| formula | space group | case | method | remark | result | observed |
|---|---|---|---|---|---|---|
| tetragonal Fe1 Mn3 Ni2 | P4/mmm | (110) slab, 6.0 Å slab | HISS | - | net magnetic moment 2.83 μB/atom | - |
| tetragonal Cu1 H2 Ti2 | I4/mmm | (100) slab, 4.7 Å slab | r2SCAN | - | distance between the film's outermost nuclei 3.558 Å; shortest distance between two atoms 1.840 Å | - |
| ilmenite LiNbO<sub>3</sub> | - | Ga<sub>Li</sub> defect, substitution level 1/8 | LDA | - | theoretical widest gap near the Fermi level 2.218 eV; theoretical gap between filled and empty levels 1.661 eV | undoped LiNbO3 (ferroelectric, congruent, R3c): optical gap 3.94 eV (UV-VIS absorption) |
| cubic Co1 F6 K2 | Fm-3m | - | HSE06 | doubtful: the run may have ended in a false, metastable or unconverged electronic or spin state | theoretical band gap 1.92 eV | - |